DFT results

PBEsol predicts that rhombohedral MgLa₂ZrO₆ (magnesium lanthanum zirconium oxide) (R3̄, No. 148) has a hole mass (harmonic mean over directions) of 1.111 m_e.
r2SCAN predicts that rhombohedral Sn₂AsS (R3̄m, No. 166) has a volume of 24 Å³ per atom.
HSE06 predicts that cubic HfPdGe (hafnium palladium germanide) (F4̄3m, No. 216) (constrained to the TiPdGe lattice) has a calculated band gap of 1.0 eV.
LDA gives wurtzite GaSb (P63mc) an energy relative to the zinc blende structure of 13.05 meV/atom.
r2SCAN predicts that trigonal InAl₂P₂As (P3m1, No. 156) (+4.5% isotropic strain within the (101̄0) plane) has an energy relative to the unstrained cell of 42.32 meV/atom and a mean in-plane stress, positive in tension of 6.258 GPa.
PBEsol gives CsRb2SbF6 (R3) a formation energy of -2.6 eV per atom.
PET-OMat-S (machine-learned potential) gives In4BiSb3 (P-43m) a volume of 37 Å³ per atom.
M05 gives trigonal MgCd₂S₃ (magnesium cadmium sulfide) (P3̄m1, No. 164) a calculated band gap of 2.9 eV.
rVV10 gives trigonal Zr₃S₂Se₄ (P3̄m1, No. 164) (-1% isotropic strain within the (0001) plane) a lowest optical phonon at the zone centre (negative if imaginary) of 22.11 cm⁻¹.
PBEsol predicts that CdZn3SiO6 (R3m) has a hole mass (harmonic mean over directions) of 0.414 m_e.
PBEsol predicts that cubic intermetallic SrIn₅ (F4̄3m, No. 216) has a lowest optical phonon at the zone centre (negative if imaginary) of 33.93 cm⁻¹.
PET-OMat-S (machine-learned potential) gives TiIrGeSi (P4mm) (remark: without LO-TO splitting) a highest zone-center phonon frequency of 360 cm⁻¹.
PBEsol gives tetragonal CaZn₂AlSi (calcium zinc aluminum silicide) (I4̄m2, No. 119) a resistivity at 300 K of 11 μΩ cm.
LDA predicts that CsCl-type RhIn (Pm3̄m, No. 221) (+1.6% isotropic strain within the (110) plane) has a lowest optical phonon at the zone centre (negative if imaginary) of 158.7 cm⁻¹.
HSE06 predicts that monoclinic La₂NSeF (C2/m, No. 12) has a calculated band gap of 3.0 eV.
PET-OMAD-S (machine-learned potential) predicts that MgLuCu3Ag (R3m) has a bulk modulus of 99 GPa.
r2SCAN gives SrZrSeO6 (P312) (on the lattice of SrZrTeO6) a static dielectric constant of 14.
PBEsol predicts that tetragonal ZrOS (P4/nmm) has a volume of 13 Å³ per atom. In experiments on ZrOS (P213), the volume is 15.40 Å³/atom (diffraction).
PBEsol predicts that gamma-WO₃ (under uniaxial strain of +3% in the [010] direction) (remark: doubtful: the cells may differ in a second way, such as a distortion that only some of them made, so their differences needn't come from the stated change; without LO-TO splitting) has a highest zone-center phonon frequency of 1065 cm⁻¹.
HSE06 predicts that Ti2ZrMoN4 (P-6m2) has a density of states within about 0.2 eV of the Fermi level of 0.512 states/eV per atom.
PBEsol+DMFT predicts that monoclinic ZrNbW₂C₂ (zirconium niobium tungsten carbide) (Pm, No. 6) has a largest lasting moment of a d shell in the paramagnet of 0.000 μB, a largest instantaneous moment of a d shell of 1.682 μB and a mass enhancement of the quasiparticles of 1.020.
rev-vdW-DF2 gives orthorhombic intermetallic Nb₃Cu (Cmmm, No. 65) a density of states within about 0.2 eV of the Fermi level of 0.833 states/eV per atom and a mean Fermi velocity of 4.177 10⁵ m/s.
PBEsol gives orthorhombic intermetallic Fe₅Ru (Cmmm, No. 65) a formation energy of 0.1 eV per atom.
PBEsol gives cubic TiSiO₄ (F4̄3m, No. 216) (+3% isotropic strain within the (001) plane) (remark: without LO-TO splitting) a highest zone-center phonon frequency of 1047 cm⁻¹.